Computed values

With WC, we obtain for RhCd2 (space group P4/mmm) (+1.6% biaxial strain in the (001) plane, other dimensions held) a density of states within about 0.2 eV of the Fermi level of 0.382 states/eV per atom, a mean Fermi velocity of 7.089 10⁵ m/s, an energy relative to the unstrained cell of 6.361 meV/atom and a mean in-plane stress, positive in tension of 3.137 GPa.
Calculations on Ba2O9SrTi3 (space group Pmm2, orthorhombic) (+2% uniaxial strain along [010]) with PBE yield an energy relative to the unstrained cell of 3.043 meV/atom and a uniaxial stress, positive in tension of 3.730 GPa.
With rigid-ion Morse (force field), we obtain for MgSiO3 (space group Pbcn) (+2.4% biaxial strain in the (001) plane, other dimensions held) an energy relative to the unstrained cell of 7.237 meV/atom and a mean in-plane stress, positive in tension of 3.990 GPa.
Calculations on Cd2SSe (space group R3m, rhombohedral) with LDA yield a lattice constant a of 4.168 Å, a lattice constant c of 20.46 Å, a density of 5.436 g/cm³ and a mean distance to the nearest neighbour of 2.527 Å.
When unstrained WSe2 (P63/mmc) is measured, the volume is 20.15 Å³/atom (diffraction). Calculations on 2H-WSe2 (space group P63/mmc) (-0.8% uniaxial strain along [1-100]) with GFN1-xTB (tight binding) yield a volume of 18.7 Å³/atom.
With PBE, we obtain for Al3GaO8Zn2 (space group R-3m, rhombohedral) (remark: doubtful: it includes the strain energy of another functional's geometry) an energy of formation of -2.36 eV/atom.
Calculations on Cd2Hg3S3Te3Zn (space group Cm, monoclinic) (-1% biaxial strain in the (001) plane) with r²SCAN yield a volume of 29.0 Å³/atom.
With PBE, we obtain for GeO8SiW2 (space group Cmm2, orthorhombic) (remark: doubtful: this method may have relaxed the cell to another structure than the given one) an energy of formation of -1.86 eV/atom.
With PBEsol, we obtain for PbSiZr2 (space group Pmn2_1, orthorhombic) (-1% uniaxial strain along [010]) a volume of 20.6 Å³/atom.
Experiment gives AlGa2N3 (alloy, P63mc) a band gap of 4.09 eV (film, photoluminescence peak). With HSE06@PBE, we obtain for AlGa2N3 (space group P3m1, trigonal) a theoretical smallest direct gap of 3.839 eV.
With SevenNet-l3i5 (machine-learned potential), we obtain for B2Fe2MnPd (space group Cmm2, orthorhombic) a lowest optical phonon at the zone centre (negative if imaginary) of -119.9 cm⁻¹.
With PBEsol, we obtain for AlTaO4 (space group C2/c) an energy of formation of -2.99 eV/atom.
With PBEsol, we obtain for Ta3Sn (space group Pm-3n) (+1.2% biaxial strain in the (001) plane) a density of states within about 0.2 eV of the Fermi level of 1.111 states/eV per atom, an energy relative to the unstrained cell of 4.156 meV/atom and a mean in-plane stress, positive in tension of 3.723 GPa.
With PET-OMAD-S (machine-learned potential), we obtain for As4GaIn3 (space group P-43m, cubic) a Vickers hardness (empirical estimate) of 4.068 GPa, a longitudinal speed of sound in a polycrystal of 4.072 km/s, a transverse speed of sound in a polycrystal of 2.208 km/s and an elastic Debye temperature of 245.1 K.
Calculations on Fe3GeSn (space group R3m, rhombohedral) with PBE yield a lattice constant a of 5.183 Å, a lattice constant c of 19.32 Å, a density of 7.955 g/cm³, a mean distance to the nearest neighbour of 2.553 Å, a shortest distance from Sn to its first shell of neighbours of 2.601 Å and a longest distance from Sn to its first shell of neighbours of 2.774 Å.
With PBE, we obtain for O9Ru2Sr3Ti (space group Cmmm, orthorhombic) (+2.25% uniaxial strain along [100], other dimensions held) a density of states within about 0.4 eV of the Fermi level of 0.354 states/eV per atom, a spin polarisation near the Fermi level of -21.46 %, a largest spin moment on one atom of 1.235 μB, an energy relative to the unstrained cell of 5.222 meV/atom and a uniaxial stress, positive in tension of 6.121 GPa.